Simulation summary

Co5NiAl6 (P2/m, No. 10), (1 0 0) face, t_film = 12.0 Å | r²SCAN | ⟨d_NN⟩ 2.415 Å | slab thickness between the outermost nuclei 10.37 Å | shortest interatomic distance d_min 2.358 Å
Zr3GaN (Cmcm, No. 63) | r²SCAN | electronic DOS in a window of about ±0.4 eV centered on the Fermi energy 0.543 states/eV per atom
HfZrTiNi4As4 (Pm, No. 6) | r²SCAN | mean atomic volume 15.4 Å³/atom
Mg5Pt6Al (Immm, No. 71), neutral antisite Pt on the Mg sublattice (site 2 of 3), 24-atom supercell | r²SCAN | electronic DOS in a window of about ±0.4 eV centered on the Fermi energy 0.237 states/eV per atom
Ca2SnO4 (calcium orthostannate) (Pbam, No. 55), substitutional Na on the Ca site, 1 in every 8 substituted | BLYP | total magnetization of the cell 1 Bohr magnetons | largest atomic spin magnetic moment 0.159 Bohr magnetons
Fe2TlSnO6 (R3, No. 146) | GGA-PBEsol | electronic DOS in a window of about ±0.4 eV centered on the Fermi energy 0.490 states/eV per atom | spin polarization P close to the Fermi level -10.03 % | largest atomic spin magnetic moment 3.577 Bohr magnetons
ZnB4O7 (zinc tetraborate) (Cmcm, No. 63), substitutional Al on the B site (site 1 of 2), 1 in every 16 substituted | MACE-MPA-0 (machine-learned potential) | substitutional energy -0.93 eV
Zr3Ge2SiN8 (Imm2), In substituting for Zr (6-fold site), 1 in 6 | GGA-PBEsol | theoretical E_gap (HOMO-LUMO) 0.000 eV
MgAu2Sn (P4/mmm, No. 123), substitutional Li on the Au site, 1 in every 16 substituted | DFT-LDA (remark: doubtful: it includes the strain energy of another functional's geometry) | substitutional energy -0.37 eV
Sn2OF2 (C2/m, No. 12) | r2SCAN+rVV10 | unit-cell edge length a 9.216 Å | cell length b 7.875 Å | c-axis length 5.013 Å [observed: a = 9.296, b = 8.076, c = 5.074 Å (diffraction structure determination, on the paper's own axes)]
PdTi2Ge2 (P4/mbm), (100) surface, 6.4 Å film | GGA-PBEsol | surface energy 1.93 J/m^2
KMnCl3 (P4/mbm), (100) surface, 10.3 Å film | HSE (remark: not the ground state) | surface energy 0.17 J/m^2